* YSb3S6 (P21/m): HSE calculated smallest valence-to-conduction band separation at the same k-point 1.52 eV, calculated band gap including spin-orbit coupling 1.48 eV
* InTe5 (Cm), (10-1) surface: r²SCAN+rVV10 (remark: perhaps lowered by a distortion) surface energy per unit area 0.3 J/m²
* brownmillerite-type In2O5Sr2: r²SCANh formation energy -2.4 eV per atom
* spinel CdIn2Se4 (Fd-3m): r²SCAN formation energy E_f of the most favorable swap defect between two different elements 0.39 eV
* Ni2MnTe3 (Pmmn): r²SCAN+rVV10 ρ_calc 6.98 g/cc, energy relative to competing phases 94 meV/atom, cohesive energy Ec 3.67 eV per atom, Fermi-level density of states 0.61 per eV per atom
* KCa8Mn15Sb16 (Cm): r²SCAN+rVV10 ρ_calc 4.89 g/cc, energy relative to competing phases 51 meV/atom, cohesive energy Ec 3.47 eV per atom, Fermi-level density of states 0.15 per eV per atom
* Ba2MgCu2 (Immm), (011) surface: r²SCAN non-dissociative CO2 adsorption energy with the r2SCAN functional -2.68 eV
* InLa2Rh2 (P4/mbm, tetragonal), neutral La monovacancy (V_La), La-rich: r²SCAN energy of formation 3.1 eV
* Cd3HgS4 (P-43m, cubic), F in an interstitial position (F_i): the study of a defect (r²SCAN+rVV10, against HSE06's band edges) defect formation energy E_f (EF at midgap, most favorable chemical potentials) 1.04 eV, ΔEf of the interstitial (EF at mid-gap, μ of the pure element) -1.97 eV
* Ag5SbS4 (Cmc21): HSE calculated smallest valence-to-conduction band separation at the same k-point 1.56 eV, calculated band gap including spin-orbit coupling 1.53 eV [measured: band gap 1.6 eV (stephanite), band gap 1.62 eV (stephanite, powder, diffuse reflectance spectroscopy)]
* Pt2SiTm (100) (Pnma, orthorhombic): r²SCAN surface energy per unit area 1.7 J/m²
* Ce2Cu2Zn (C2/m), (11-1) surface: r²SCAN surface energy per unit area 1.0 J/m²